Computed values

Zr3TiC4 (space group Pm-3m) / r2SCAN / electronic DOS in a window of about ±0.2 eV centered on the Fermi energy: 0.113 states/eV per atom
rutile MoO2 (space group P42/mnm) / PBE / V/N: 11 Å³/atom [expt.: volume 11.02 Å³/atom (diffraction)]
Ga$_3$InO$_6$ (space group No. 8), +2.4% (100) biaxial strain / PBE / length of lattice vector a: 12.12 angstrom / lattice parameter b: 3.240 angstrom / cell length c: 6.295 angstrom / theoretical density: 5.861 g/cm³ / average nearest-neighbor distance ⟨d$_{NN}$⟩: 1.936 angstrom / shortest O–neighbor distance in the first coordination shell: 1.854 angstrom
CoFeSi$_4$ (space group No. 166), +2.4% (0001) biaxial strain / LAK / calculated VBM–CBM gap: 0.0 eV
CdHgSe2 (space group P3m1), +2.4% uniaxial strain along [1-100], other dimensions held / Stillinger-Weber (force field) (remark: without LO-TO splitting) / highest optical phonon frequency at Γ: 244 1/cm
In$_2$GeSiO$_7$ (space group No. 8), -2.25% (001) biaxial strain / PBEsol / directionally averaged hole effective mass (harmonic mean): 1.868 mₑ / E$_{strain}$: 6.603 meV atom⁻¹ / average in-plane stress (σ$_{xx}$ + σ$_{yy}$)/2 (tensile > 0): -3.611 GPa
cubic Ag$_2$O / SCAN / V/N: 18 Å³/atom [expt.: volume 17.50 Å³/atom (diffraction)]
MgCu2-type Al$_2$Sc, uniaxially strained by +1.5% along [111], zero transverse strain / r2SCAN / electronic DOS in a window of about ±0.2 eV centered on the Fermi energy: 0.556 states/eV per atom
AlCr$_3$N (space group No. 221) / PBEsol / formation energy from the elements: -0.4 eV atom⁻¹
ordered Cs0.5Na0.5Cl (space group R-3m), biaxially strained by +3% in the (0001) plane / HSE06@PBE / calculated VBM–CBM gap: 5.7 eV
Ga$_3$InP$_4$ (space group No. 160) / GW (G0W0@PBE) / calculated minimum vertical band gap: 1.682 eV
InTlAs$_2$ (space group No. 123) / PBEsol / formation energy from the elements: 0.1 eV atom⁻¹
cubic CdSe (space group No. 216) / PBEsol / Voigt–Reuss–Hill shear modulus: 15.30 GPa / isotropic Young's modulus in the Voigt–Reuss–Hill (VRH) scheme: 41.82 GPa / C$_{11}$: 63.77 GPa / C$_{12}$: 46.54 GPa / C$_{44}$: 22.47 GPa [expt.: CdSe (F-43m): Young's modulus 53 GPa (film, on GaSb (211)B substrate, nanoindentation); CdSe (P63mc): shear modulus 15.3 GPa]
AlCuCo$_2$ (space group No. 156) / PET-OMat-S (machine-learned potential) / C$_{44}$: 58.22 GPa / Poisson's ratio ν$_H$ in the Hill approximation: 0.309 / polycrystalline longitudinal elastic wave velocity v$_l$: 5.663 km/s / aggregate shear-wave velocity V$_S$: 2.975 km/s / Debye characteristic temperature from elastic data: 432.8 K
Ru2CoSn (space group P42/mmc) / PBEsol / electronic DOS in a window of about ±0.4 eV centered on the Fermi energy: 1.313 states/eV per atom / spin polarization P close to the Fermi level: -27.88 % / max. atomic spin moment m$_s$: 1.976 μ_B / total energy with respect to the Fm$\bar{3}$m-ordered phase: 47.96 meV atom⁻¹
HgCd$_5$S$_6$ (space group No. 156) / HSE06+D3(BJ)-ATM / calculated minimum vertical band gap: 1.696 eV